PBE predicts that Hf1 Se4 Sn1 (P-4m2) has a density of states within about 0.2 eV of the Fermi level of 0.221 states/eV per atom.
PBE gives Hf1 O6 Sr2 Zr1 (I4/m) a volume of 14 Å³ per atom.
PBE+D3(BJ) gives Cd2 Sb2 Te5 (P-3m1) (uniaxial strain ∥ [11-20]: +1.5%) a lattice constant a of 4.281 Å, a density of 6.929 g/cm³, a mean distance to the nearest neighbour of 2.993 Å, a shortest distance from Cd to its first shell of neighbours of 2.987 Å and a longest distance from Cd to its first shell of neighbours of 3.022 Å.
r2SCAN predicts that monoclinic gadolinium sesquioxide (-3.6% equibiaxial strain in (001)) has a largest spin moment on one atom of 6.751 μB.
WC predicts that CoCu (P-6m2) (-2.4% biaxial strain in the (11-20) plane, other dimensions held) has a net moment of 0.8 μB per atom.
PBE gives dibismuth tritelluride (Pnma) a volume of 38 Å³ per atom. Experimentally, Bi2Te3 (R-3m) has a volume of 33.87 Å³/atom (diffraction).
PBE predicts that LuIn3O6 (Cm) has a volume of 14 Å³ per atom.
LDA gives lead zirconate titanate 50/50 (Pmm2) (+4.5% (001) biaxial strain, out-of-plane dimension fixed) (remark: doubtful: the cells may differ in a second way, such as a distortion that only some of them made, so their differences needn't come from the stated change) a hole mass (harmonic mean over directions) of 0.617 m_e.
PBE predicts that B2 FeCo (Pm-3m) has an elastic Debye temperature of 488.1 K.
PBEsol predicts that rock-salt muriate of potash (Fm-3m) has a mean electronic relative permittivity of 2.384, a long-wavelength refractive index (mean over directions) of 1.544 and a birefringence (extraordinary less ordinary index) of 0.000. Measurements on it find an electronic permittivity of 2.221 (at 589 nm, at sodium D line, not extrapolated to infinite wavelength) and a refractive index of 1.4904 (sylvite, at 589.33 nm, in air).
PBE predicts that H3 O9 P3 Sc2 (P63/m) (+1.5% equibiaxial strain in (0001)) has a lattice constant a of 8.672 Å, a lattice constant c of 7.778 Å, a density of 2.163 g/cm³, a mean distance to the nearest neighbour of 1.551 Å, a shortest distance from Sc to its first shell of neighbours of 2.027 Å and a longest distance from Sc to its first shell of neighbours of 2.225 Å. Experiment gives unstrained H3 O9 P3 Sc2 (P63/m) a = 8.306, c = 7.697 Å (293 K, diffraction).
PBE+D4 gives In2 S1 Se1 (P-6m2) a mean electron mass of 0.10 electron masses.
PET-OMat-S (machine-learned potential) gives Cu7 Ni1 (Fm-3m) (-0.8% equibiaxial strain in (001)) an energy relative to the unstrained cell of 0.714 meV/atom and a mean in-plane stress, positive in tension of -1.242 GPa.
LDA gives rock-salt aluminium antimonide a density of states within about 0.2 eV of the Fermi level of 0.558 states/eV per atom and a mean Fermi velocity of 8.904 10⁵ m/s.
r2SCAN+SOC predicts that C1 N1 Nb1 W1 (Pmn21) (remark: doubtful: it includes the strain energy of another functional's geometry) has an energy relative to the Cm order of -12.55 meV/atom.
r2SCAN gives a sheet of CuSnO2 (+0.75% biaxial strain in its plane) (remark: doubtful) a density of states within about 0.2 eV of the Fermi level of 0.230 states/eV per atom.
PBEsol gives Ag1 Al1 Li5 Sn1 (R3m) (remark: doubtful) a lattice constant c of 22.33 Å.
rSCAN gives a sheet of TiSnS4 an electron affinity of 6.5 eV.
LDA gives Al1 B1 Ga2 P4 (Pmm2) (remark: doubtful) a hole mass (harmonic mean over directions) of 0.863 m_e.
CHGNet 0.3.0 (machine-learned potential) gives Ti4CrMoN6 (C2/m) (+3.6% uniaxial strain along [100]) an energy relative to the unstrained cell of 4.166 meV/atom and a uniaxial stress, positive in tension of 4.098 GPa.
LDA gives rock-salt boron nitride a volume of 5 Å³ per atom. In the lab, BN (F-43m) shows a volume of 5.91 Å³/atom (diffraction).
PBEsol gives Co (Fm-3m) a net moment of 1.6 μB per atom. As measured, it has a saturation moment per atom of 1.8 μB (fcc).
PBEsol gives copper diphosphide (P21/c) (+2.4% uniaxial deformation along [010], cell otherwise fixed) a computed smallest direct gap of 0.766 eV.
HSE06@PBE gives Ga2 Mg4 O7 (P63/mmc) a computed band gap of 4.1 eV.